Within HSE06@PBE, CsSnF3 (R3c, #161) is found to have a theoretical E_g of 4.69 eV. Ru5Mo3 (P4/mmm, #123) was studied in DFT-HSE06, where its theoretical E_g equals 0.00 eV. Within HSE06+D3(BJ), ZrSn3S5Te3 (P3m1, #156) (P = 0.5 GPa) is found to have a theoretical E_g of 0.00 eV. Ba2CaMnO6 (Fm-3m, #225) was studied in DFT-PBEsol, where its theoretical E_g equals 0.00 eV. Sn2TiS2Se4 (P-3m1, #164) was studied in DFT-HSE06, where its theoretical E_g equals 0.86 eV. C54-TiSi2 ([100]–[001] shear strain: +1.5%) was studied in DFT-r2SCAN, where its theoretical E_g equals 0.00 eV. Experimentally, unstrained TiSi2 (Fddd) has a band gap of 0 eV (a metal, no gap). CdBH5 (C2/c, #15) (in the unit cell of ZnBH5) was studied in DFT-HSE06, where its theoretical E_g equals 3.67 eV. Within PBEsol+DMFT, MgCdCoAs2O8 (P1) (+0.8% biaxial strain in the (001) plane) is found to have a theoretical E_g of 2.73 eV. C20H18 (C2, #5) was studied in TASK, where its theoretical E_g equals 3.59 eV. Within DFT-HSE06, WCo4NiSi9 (R3m, #160) (ε_[1-100] = -3.6%, uniaxial) is found to have a theoretical E_g of 0.00 eV. Sn4Se3SC4N4F4 (Pm, #6) (under biaxial strain of -0.75% in the (001) plane) was studied in GW (G0W0@PBEsol), where its theoretical E_g equals 3.83 eV. C10H18Br2N4Te2Sn (P-1, #2) was studied in HSE06+D3(BJ), where its theoretical E_g equals 3.47 eV.